Computed values

## Co2Sr2O5 [P4/mmm, No. 123], FM state
r2SCAN results
net spin moment: 0.64 μB/atom

## Hf2MnNi [P4/mmm]
MACE-MPA-0 (machine-learned potential) results
ΔEf: -0.36 eV per atom

## In2Ga3AlSb6 [P3m1]
r2SCAN results
ΔEf: -0.20 eV per atom

## Al2PtRh [C2/m, No. 12]
PBEsol results
ΔEf: -0.76 eV per atom

## GaCuCl4 [Cmmm, No. 65], pressurized to 8 GPa
PBEsol results
calculated E_gap: 0.43 eV

## Cu3Sn5O8 [P4mm, No. 99], ε_biax = -1.5% in the (001) plane
rev-vdW-DF2 results
(001) out-of-plane strain: 1.529 %

## KOsCa2O6 [Fm-3m]
PBE results
ρ_calc: 4.396 g/cm3
mean nearest-neighbour distance: 2.157 angstrom
a-axis lattice constant: 8.493 angstrom
mean distance d_avg of the 6 nearest atoms from the K site: 2.363 angstrom

## CdLi6O4 [P42/nmc, No. 137], lattice fixed to that of Li6ZnO4
PBE results
mean nearest-neighbour distance: 1.900 angstrom
mean distance d_avg of the 4 nearest atoms from the Cd site: 2.155 angstrom

## CdMgGe2O4 [P4mm, No. 99]
rev-vdW-DF2 results
calculated direct band gap: 0.959 eV

## In2W2PGe [Amm2, No. 38]
LDA results
electronic density of states near the Fermi level (within about 0.2 eV): 0.462 states/eV per atom

## zinc-blende tantalum mononitride
r2SCAN results
volume: 13.3 Å3/atom
expt.: TaN (P6/mmm): volume = 11.31 Å³/atom (diffraction)

## EuSi2 (europium disilicide) [P4132, No. 213]
PBEsol results
ρ_calc: 5.449 g/cm3
mean nearest-neighbour distance: 2.595 angstrom
a-axis lattice constant: 6.330 angstrom
mean distance d_avg of the 8 nearest atoms from the Eu site: 3.164 angstrom
expt.: EuSi2 (I41/amd): density = 5.5 g/cm³